Ni8Pt (I4/mmm) by PBEsol+DMFT => largest screened d-shell local moment in the paramagnetic phase 0.330 Bohr magnetons, maximum short-time (τ = 0) d-shell moment 1.046 Bohr magnetons, quasiparticle mass renormalisation 2.151
LaPtAlSi2 (I4mm), (100) surface, 8.7 Å film by rev-vdW-DF2 => calculated bandgap energy 0.00 eV
Ag3Au4 (Immm) by PET-OMAD-S (machine-learned potential) (remark: without LO-TO splitting) => highest-frequency Γ mode without LO–TO splitting 152 1/cm
RhV5Si2 (P-4m2), neutral Si monovacancy, supercell size: 32 atoms by HSE06 => density of states within about 0.4 eV of the Fermi energy 0.485 states/eV per atom
TaIr2 (Cmmm), (010) surface, 12.0 Å film by MACE-MPA-0 (machine-learned potential) => surface energy 2.88 J/m2
tetragonal rutile SnO2, Se atom occupying an O lattice site, doped with 6.25% selenium by r2SCAN => calculated widest gap in the density of states around EF 0.833 eV, calculated energy separation between the highest filled and lowest empty states 0.833 eV; vs observed: undoped SnO2 (rutile, P42/mnm): band gap 3.5 eV
In7N2P2Sb3 (R3m), neutral In monovacancy (site 1 of 7), supercell size: 42 atoms by HSE06 => density of states within about 0.4 eV of the Fermi energy 0.152 states/eV per atom
ordered ZrS0.5Se1.5, As atom occupying a Se lattice site (site 3 of 3) in a sheet, 1 of 18 replaced by HSE06 => calculated energy separation between the highest filled and lowest empty states 0.000 eV
Ta4V2TiHf3C10 (Pm) by HSE06 => density of states within about 0.4 eV of the Fermi energy 0.236 states/eV per atom, excess enthalpy over a mechanical mixture of R3m Ti2VTa2C5 and R3m Hf2VTa2C5 5.746 meV per atom
Pt3SnSe8 (P-3m1), As atom occupying a Se lattice site (site 1 of 4), 1 of 32 replaced by r2SCAN+D3(BJ) => unit-cell edge length a 3.757 angstrom, average distance from the impurity site to the 3 nearest atoms 2.502 angstrom, volumetric strain based on volume per atom -0.994 %
Ca2Zn4InGa3 (P-4m2), Mg substituting for In, 1 in 4 by HSE06 => density of states within about 0.4 eV of the Fermi energy 0.303 states/eV per atom
GaB5P6 (P1), Hg atom occupying a B lattice site (site 3 of 5), 1 of 10 replaced by HSE06 => substitution energy 3.51 eV
(010) BiIn2IrO8 surface (Cmmm), film thickness 10.4 Å by optB88-vdW (remark: not the ground state) => magnetization M 0.13 Bohr magnetons per atom
(101) AgF2 surface (I4/mcm), film thickness 6.1 Å by r2SCAN+SOC => calculated bandgap energy 0.00 eV; vs observed: bulk AgF2 (alpha-AgF2, Pbca): band gap 2.2 eV (ceramic, spectroscopic ellipsometry)
Ge5Si2C (Pm), Al atom occupying a Ge lattice site (site 4 of 5), doped with 5% aluminum by PBEsol => density of states within about 0.4 eV of the Fermi energy 0.167 states/eV per atom
GaBNP (C2/m), two-dimensional crystal, 1-layer slab by LDA => electron affinity 4.33 eV
ordered Mg0.875Zn0.125O (Pmmm) by AM05 => calculated widest gap in the density of states around EF 3.834 eV, calculated energy separation between the highest filled and lowest empty states 3.834 eV
MAX-phase GaTa2C, Zr atom occupying a Ta lattice site, 1 of 16 replaced by r2SCAN => substitution energy -0.64 eV
(010) SnGeSeTe surface (Cc), film thickness 4.2 Å by PBEsol => surface energy 0.24 J/m2
TaZr2Se6 (R-3), two-dimensional crystal, 1-layer slab by r2SCAN+D3(BJ) => calculated bandgap energy 0.00 eV
chalcopyrite ZnSiN2 by HSE06 => calculated widest gap in the density of states around EF 4.602 eV, calculated energy separation between the highest filled and lowest empty states 4.602 eV
Cu7Pt4Rh (P-3m1) by MN12-L => density of states within about 0.4 eV of the Fermi energy 0.521 states/eV per atom
(100) CdCaBaPAs surface (Cmc21), film thickness 4.4 Å by PBEsol => ionization potential 2.56 eV
Cu2Ni3Co2 (I4mm) by PET-OMat-S (machine-learned potential) => isotropic shear modulus μ (Hill approximation) 80.57 GPa, Young's modulus E in the Hill approximation 210.1 GPa, second-order elastic constant C11 321.6 GPa, second-order elastic constant C12 73.52 GPa, second-order elastic constant C13 143.4 GPa, second-order elastic constant C33 240.4 GPa
InNbO4 (P2/c), Ge substituting for Nb, 1 in 4 by HSE06 (remark: doubtful: it includes the strain energy of another functional's geometry) => substitution energy 6.98 eV
ZrWSi, (001) film, about 8 Å thick (on the ordered crystal's own axes) by HSE06 => E_vac − EF 4.25 eV
In2Pt3 (P63/mmc), Ag atom occupying a Pt lattice site, 1 of 24 replaced by HSE06 => density of states within about 0.4 eV of the Fermi energy 0.175 states/eV per atom
Ni3Pt2RuCo (Imm2) by HSE06 (remark: doubtful: the cell isn't fully relaxed) => formation energy -0.17 eV atom⁻¹
Sn4GeSe5 (I4), (100) surface, 13.9 Å film by HISS => ionization potential 4.49 eV
ferroelectric NbLiO3 (R3c), Ca atom occupying a Li lattice site, 1 of 8 replaced by PBEsol => substitution energy -0.94 eV
Sn3HfS8 (Pm), neutral Sn monovacancy (site 1 of 3), 24-atom supercell, referenced to the pure elements by r2SCAN+D3(BJ) => defect formation enthalpy ΔHf 4.69 eV
Al4Ti3C6 (R-3m), Hf substituting for Ti (site 2 of 2), 1 in 12 by PBEsol => density of states within about 0.4 eV of the Fermi energy 0.173 states/eV per atom